Computed values

monoclinic Ni2CoFe (Cm), +3% isotropic strain within the (001) plane / LDA / average electron speed at the Fermi level: 2.444 10⁵ m/s / spin polarization ratio near the Fermi energy: -63.18 % / maximum atom-resolved spin moment: 2.420 μB / strain energy Es: 19.68 meV per atom / direction-averaged in-plane stress σip (positive for tension): 9.673 GPa
face-centered cubic Pt / LDA / volume per atom: 14.7 Å³/atom; vs measured: volume = 15.09 Å³/atom (diffraction)
monoclinic ordered MnS0.5Te0.5 (P21/m), ε_[001] = -0.8%, uniaxial / SevenNet-0 (machine-learned potential) / strain energy Es: 0.242 meV per atom / longitudinal stress in uniaxial tension (+) or compression (−): -0.481 GPa
tetragonal Ni9Pt2Mn (P4/mmm) / WC / magnetic moment: 0.81 μB/atom
rhombohedral Ti3Lu4O12 (R-3), -1% isotropic strain within the (0001) plane / PBEsol / conduction-band effective mass: 1.43 m₀
orthorhombic AlSc2N3 (Immm), -0.5% isotropic strain within the (001) plane / r2SCAN / harmonic mean of the directional hole effective masses: 0.399 m₀ / strain energy Es: 0.851 meV per atom / direction-averaged in-plane stress σip (positive for tension): -2.643 GPa
bcc Mo / r²SCAN+rVV10 / DOS within ~0.2 eV of EF: 0.558 states/eV per atom / average electron speed at the Fermi level: 8.424 10⁵ m/s / isotropically averaged Drude plasma energy: 8.680 eV / bulk resistivity × MFP, directional mean: 6.245 10⁻¹⁶ Ω m²; vs measured: plasma energy = 7.46 eV (by Drude fit to optical constants); Mo (Im-3m): product of resistivity and mean free path = 7.7 10⁻¹⁶ Ω m² (film, 295 K, by Fuchs' model, Fuchs-Sondheimer fit of resistivity against thickness)
orthorhombic MnK2S2 (Ibam), at the lattice parameters of Rb2MnS2 / PBEsol / magnetic moment: 1.00 μB/atom